Task: estimate the HSE06 result for trigonal SrMg7O8 (strontium magnesium oxide) (P3m1).
Answer: computed direct band gap 4.744 eV

Q: What does evGW0@PBEsol give for NaNbF6 (Fm-3m)?
A: The computed direct band gap is 11.43 eV.

Q: What does DD-RSH-CAM give for cubic KTaO3 (potassium tantalum oxide) (Pm-3m)?
A: The computed direct band gap is 5.332 eV.
In experiments on KTaO3 (Pm-3m), the smallest direct gap is 4.15 eV (295 K, spectroscopic ellipsometry).

Q: What does HSE06 give for orthorhombic InGaB2N4 (Amm2)?
A: The computed direct band gap is 3.229 eV.